First-principles data

As measured, ZnCu2SiS4 (Pmn21) has a density of 3.97 g/cm³ (orthorhombic wurtz-stannite, calculated from X-ray cell) and a = 7.437, b = 6.4, c = 6.139 Å (296 K, diffraction, on the paper's own axes). When ZnCu2SiS4 in Pmn21 is calculated with HSE06, the theoretical density is 3.951 g/cm^3, the mean NN distance is 2.205 angstrom, the lattice constant a is 7.353 angstrom, the unit-cell parameter b is 6.482 angstrom, the c-axis length is 6.151 angstrom and the avg. NN distance at the Zn site (4 neighbors) is 2.364 angstrom. We ran optB88-vdW on HfTi₂S₆ in R3̄, no. 148 and found that its lowest Γ-point phonon frequency excluding acoustic modes (imaginary reported as negative) is 47.25 1/cm. When ordered Sc₀.₂₅In₀.₅Al₀.₂₅N in R3m, no. 160 is calculated with PBEsol, the calculated lowest direct band-gap energy E_dir is 1.676 eV. We ran PBEsol on HfPtZn₄ in P6/mmm, no. 191 and found that its bulk modulus B is 145 GPa. We ran HISS+SOC on Ir₂ZnAl in P4/mmm, no. 123 and found that its calculated Eg is 0.00 eV. We ran DD-r²SCANH+SOC on BeMg₃SeTeS₂ in Cm, no. 8 (-1.6% uniaxial deformation along [010]) and found that its calculated lowest direct band-gap energy E_dir is 4.043 eV. We ran BEEF-vdW on TiPt₃S₆Te₂ in P3m1, no. 156 and found that its atomic volume is 22.0 Å³/atom. Experiment gives LiZnAs (F-43m) at ambient pressure a band gap of 1.5 eV (direct). We ran TASK on Nowotny–Juza LiZnAs (pressurized to 6 GPa) and found that its calculated lowest direct band-gap energy E_dir is 2.397 eV. When Rb₃Sc₃TeSe₅ in Cm, no. 8 is calculated with PBEsol, the mean electronic dielectric constant ε∞ is 7.005 and the polarization-averaged long-wavelength refractive index is 2.647. We ran r²SCAN+D3(BJ) on ordered AlSeCl₀.₅Br₀.₅ in Cm, no. 8 and found that its lowest Γ-point phonon frequency excluding acoustic modes (imaginary reported as negative) is 43.11 1/cm. When LaCuNiP2 in I-4m2 is calculated with HSE06 (remark: doubtful: it relaxed to a cell whose proportions differ from the given one's by over 8%), the lowest Γ-point phonon frequency excluding acoustic modes (imaginary reported as negative) is -26.50 1/cm. When MgHf2 in C2/m is calculated with HSE06, the calculated Eg is 0.00 eV. When CdBeZn₂S₄ in P3m1, no. 156 is calculated with PBEsol, the calculated Eg is 1.78 eV. When CrFeCoSn in F-43m is calculated with PBEsol, the formation energy is 0.11 eV atom⁻¹. We ran r²SCAN on antiperovskite Sc₃InN in Pm3̄m, no. 221 (uniaxial ε_[110] = -3.6%, ε⊥ = 0) and found that its near-Fermi-level density of states (DOS, window half-width ≈ 0.2 eV) is 0.453 states/eV per atom, its total energy per atom referenced to zero strain is 17.98 meV per atom and its stress along the uniaxial loading direction (positive for tension) is -9.480 GPa. When CsNaCdS₂ in I4̄m2, no. 119 is calculated with SevenNet-0 (machine-learned potential), the GH is 9.22 GPa, the VRH Young's modulus is 24.12 GPa, the C11 is 46.69 GPa, the C12 is 13.62 GPa, the C13 is 10.99 GPa and the C33 is 29.30 GPa. When Hg4SiGe3Te4 in P3m1 (-1.5% biaxial strain in the (0001) plane) is calculated with LDA, the near-Fermi-level density of states (DOS, window half-width ≈ 0.4 eV) is 0.248 states/eV per atom and the half-trace of the in-plane stress tensor (compression negative) is -0.925 GPa. In the lab, Sc0.25Al0.75N (alloy, wurtzite, P63mc) shows a static permittivity of 22 (film, along c, 300 K, capacitance-voltage). We ran r²SCAN on ordered Sc₀.₂₅Al₀.₇₅N in R3m, no. 160 ((0001) biaxial strain, ε∥ = +1.5%, ε⊥ = 0) and found that its ε(0) is 9.8. We ran r²SCAN on In₅GaAs₆ in P3m1, no. 156 and found that its atomic volume is 27.6 Å³/atom. We ran GAM on CaMgPd₂Ge₂ in P3̄m1, no. 164 and found that its formation energy is -0.46 eV atom⁻¹. When ordered Rb₀.₅Li₀.₅Br in Immm, no. 71 (+1.5% uniaxial deformation along [100]) is calculated with vdW-DF2, the calculated Eg is 3.85 eV. When Ta2Mo2CN in Pm is calculated with HSE06, the calculated Eg is 0.00 eV. When Ti₅VCN₅ in P3m1, no. 156 is calculated with HSE03, the near-Fermi-level density of states (DOS, window half-width ≈ 0.4 eV) is 0.343 states/eV per atom. We ran MACE-MPA-0 (machine-learned potential) on ZrIr₂Ga in I4/mmm, no. 139 and found that its C44 is 79.85 GPa, its Poisson's ratio νH in the Hill approximation is 0.346, its polycrystalline longitudinal sound velocity is 4.771 km/s, its transverse sound velocity vt of the polycrystalline aggregate is 2.317 km/s and its Debye temperature from elastic wave velocities is 307.4 K. We ran PBEsol on K3Ta2NbO9 in P-3m1 and found that its average electron effective mass is 0.39 m_e. When PdS₆F₂ in C2/m, no. 12 is calculated with DD-r²SCANH+SOC, the calculated Eg is 2.69 eV. When SrMgPt₂Sn in I4̄m2, no. 119 is calculated with r²SCAN, the formation energy is -0.88 eV atom⁻¹. When Na3LuBrCl5 in P1 is calculated with HSE06, the bulk modulus B is 21 GPa. When BaIr₂Si₂ in I4/mmm, no. 139 (constrained to the BaCo₂Si₂ lattice) is calculated with PBEsol, the calculated Eg is 0.00 eV. When ordered Sr₀.₅Ca₀.₅RuSi₀.₂₅Ge₀.₇₅ in I4mm, no. 107 is calculated with r²SCAN, the near-Fermi-level density of states (DOS, window half-width ≈ 0.4 eV) is 0.389 states/eV per atom. When Y4In2O in I4/mmm is calculated with OFR2 (remark: doubtful: it includes the strain energy of another functional's geometry), the formation energy is -1.24 eV atom⁻¹. We ran optPBE-vdW on TaAgAl in Imma, no. 74 and found that its atomic volume is 16.7 Å³/atom.